Within BEEF-vdW, Ni2VGa (Fm-3m, cubic) is found to have a volume of 12 Å³ per atom. As measured, it has a volume of 12.23 Å³/atom (diffraction).